{"compound": "CrSn12", "space_group": "Im-3", "method": "GGA-PBEsol", "K_0 [GPa]": 54}
{"compound": "hexagonal BaPt", "space_group": "P6₃/mmc", "method": "WC", "elastic stiffness c44 [GPa]": 18.28, "ν_VRH": 0.350, "longitudinal sound velocity v_l (polycrystalline) [km s⁻¹]": 3.213, "polycrystalline transverse sound velocity [km s⁻¹]": 1.544, "Debye temperature (elastic) [K]": 167.4}
{"compound": "ZrSiTe", "system": "sheet, +3% uniaxial strain along a shortest lattice vector", "method": "GGA-PBEsol", "calculated band gap [eV]": 0.0}
{"compound": "tetragonal Ag₆HgGa", "space_group": "P4/mmm", "method": "HSE", "remark": "without LO-TO splitting", "highest phonon wavenumber at q = 0 (without LO–TO splitting) [cm-1]": 149}
{"compound": "trigonal Nb₂Re₂S₅Te₃", "space_group": "P3m1", "method": "HSE06+D3(BJ)", "remark": "doubtful: it includes the strain energy of another functional's geometry", "formation energy per atom [eV/atom]": -0.6}
{"compound": "Ba3BiAs4", "space_group": "Immm", "system": "+2.25% uniaxial strain along [001]", "method": "HSE", "remark": "doubtful", "average DOS within approximately ±0.2 eV of the Fermi level [states/eV per atom]": 0.201}
{"compound": "2H delafossite cuprous chromite", "system": "-1.5% biaxial strain in the (0001) plane", "method": "HSE", "highest spin moment of any atom [μB]": 2.879, "measured": "unstrained CuCrO2 (R-3m): ordered moment 2.8 μB (single crystal, for Cr, 5 K, neutron diffraction)"}
{"compound": "tetragonal Ir₈Li₃HgGe₄", "space_group": "I4/mmm", "method": "optB88-vdW", "remark": "doubtful", "average DOS within approximately ±0.4 eV of the Fermi level [states/eV per atom]": 0.265}
{"compound": "YLuAl2O6", "space_group": "P-3m1", "method": "HLE16", "relative permittivity ε_r (electronic contribution, averaged over directions)": 3.258, "static refractive index n(0) averaged over directions": 1.805, "signed birefringence (n_ε − n_ω)": -0.039}
{"compound": "tetragonal CaLaRu₄Ge₄", "space_group": "P4/mmm", "system": "on the lattice of CaLaCo4Ge4", "method": "HSE", "average DOS within approximately ±0.2 eV of the Fermi level [states/eV per atom]": 0.517}
{"compound": "tetragonal ZrTiNi₂Si₂", "space_group": "P4̄m2", "system": "on the lattice of ZrTiPt2Si2", "method": "N12", "elastic stiffness c13 [GPa]": 39.83, "elastic stiffness c33 [GPa]": 150.9, "elastic stiffness c44 [GPa]": 63.36, "ν_VRH": 0.187, "longitudinal sound velocity v_l (polycrystalline) [km s⁻¹]": 5.642, "polycrystalline transverse sound velocity [km s⁻¹]": 3.500}
{"compound": "PuSb", "space_group": "Fm-3m", "method": "MACE-MPA-0 (machine-learned potential)", "average volume per atom [Å3/atom]": 31, "measured": "volume 30.15 Å³/atom (diffraction)"}
{"compound": "tetragonal Ti₄FeRh", "space_group": "P4/mmm", "method": "AM05", "average DOS within approximately ±0.2 eV of the Fermi level [states/eV per atom]": 0.827}
{"compound": "monoclinic Ge₃Si₄C₃", "space_group": "Cm", "system": "at 4 GPa", "method": "HSE", "calculated band gap [eV]": 0.0}
{"compound": "orthorhombic NiAuIn", "space_group": "Imma", "system": "+1.6% uniaxial strain along [010]", "method": "SevenNet-0 (machine-learned potential)", "average volume per atom [Å3/atom]": 19}
{"compound": "monoclinic CaFeCl₅", "space_group": "C2/c", "method": "MACE-MPA-0 (machine-learned potential)", "remark": "not the ground state", "average volume per atom [Å3/atom]": 27}
{"compound": "rhombohedral Ag₃AsSe₃", "space_group": "R3c", "method": "HSE06@PBE", "calculated band gap [eV]": 1.4}
{"compound": "orthorhombic Ga₂InAs₃", "space_group": "Cmc2₁", "method": "SevenNet-l3i5 (machine-learned potential)", "average volume per atom [Å3/atom]": 26}
{"compound": "CrOF2", "space_group": "C2/c", "method": "AM05", "highest spin moment of any atom [μB]": 1.959}
{"compound": "rhombohedral Fe₂Co₂Sn", "space_group": "R3̄m", "method": "HSE03", "average DOS within approximately ±0.2 eV of the Fermi level [states/eV per atom]": 0.350, "spin polarization P close to the Fermi level [%]": -39.21, "highest spin moment of any atom [μB]": 3.125}
{"compound": "monoclinic Ba₂Bi₂O₇", "space_group": "C2/m", "method": "evGW0@r2SCAN", "calculated minimum vertical band gap [eV]": 3.467}
{"compound": "LaYCu2O4", "space_group": "P-3m1", "method": "SCAN", "formation energy per atom [eV/atom]": -2.6}
{"compound": "PbIn2O4", "space_group": "Fd-3m", "method": "HSE", "calculated minimum vertical band gap [eV]": 3.301, "Hill shear modulus [GPa]": 26.33, "E_VRH [GPa]": 74.05, "elastic stiffness c11 [GPa]": 165.6, "elastic stiffness c12 [GPa]": 114.9, "elastic stiffness c44 [GPa]": 27.00}
{"compound": "S", "space_group": "C2/c", "system": "+3% shear strain between [010] and [001]", "method": "HSE06+D3", "calculated minimum vertical band gap [eV]": 3.154, "hole effective mass m_h* harmonically averaged over directions [m_0]": 0.611, "elastic strain energy [meV/atom]": 0.390, "σ_shear [GPa]": 0.151}